DFT results

As measured, unstrained AgGaTe2 (I-42d) has a volume of 29.51 Å³/atom (diffraction). According to r²SCAN, AgGaTe2 (space group I-42d) (-0.75% uniaxial strain along [110]) has an atomic volume of 31 Å^3/atom.
According to GAM, RuNb2 (space group P4/mmm) has a density of states within about 0.2 eV of the Fermi energy of 0.941 states/eV per atom.
At the r²SCAN level, Ba3Ti2S6 (space group I4/mmm) (+1% biaxial strain in the (001) plane, other dimensions held) (remark: doubtful) shows a ΔE vs. the undeformed cell of 2.335 meV/atom and a half-trace of the in-plane stress tensor (compression negative) of 1.410 GPa.
Experiment gives unstrained AlP (F-43m) a density of 2.38 g/cm³ (298 K). According to r²SCAN, AlP (space group P42/mnm) (-3% uniaxial strain along [001]) has an a of 6.696 angstrom, a c of 3.776 angstrom, a volumetric mass density of 2.273 g/cm^3, a ⟨d_NN⟩ of 2.331 angstrom, a shortest P–X distance (X in the first shell) of 2.331 angstrom and a longest center-to-vertex distance in the P coordination polyhedron of 2.383 angstrom.
According to WC, Pt5Y (space group F-43m) (on the lattice of YAu5) has a density of states within about 0.2 eV of the Fermi energy of 1.038 states/eV per atom.
According to r²SCAN, RbMgCl3 (space group Pm-3m) (+0.5% biaxial strain in the (110) plane) has a lowest Γ-point phonon frequency excluding acoustic modes (imaginary reported as negative) of 70.83 cm^-1, an average high-frequency dielectric constant of 2.700 and a long-wavelength index of refraction (isotropic average) of 1.643.
At the WC level, InZnAsTe (space group R3m) (on the lattice of ZnInAsSe) shows a calculated minimum direct band gap of 0.577 eV.
At the DD-RSH-CAM level, TlCaI3 (space group P21/m) shows a calculated electronic band gap of 4.7 eV.